DFT results

Crystal; Symmetry; Case; Functional; Remark; Result; expt.
In4Pt; P4/nbm, #125; -; v2-sregTM; doubtful; D(E) averaged from about 0.2 eV below to about 0.2 eV above EF 0.387 states/eV per atom; -
Ga6PdRu5(001) surface; Immm, #71; 19.1 Å thin film; vdW-DF3-opt1; doubtful: it includes the strain energy of another functional's geometry; γ_surf 2.0 J m⁻²; -
Ti3Se2; I4/mmm; sheet, 1 layer; LDA; -; D(E) averaged from about 0.2 eV below to about 0.2 eV above EF 0.476 states/eV per atom; -
Cr2Sr3O8; C2, #5; -; HSE06; -; magnetic moment 0.2 μB per atom; Cr2Sr3O8 (monoclinic, orbitally ordered, C2/c): saturation moment per atom 0.1515 μB (single crystal, in a saturating field, 1.5 K, pulsed high-field magnetisation)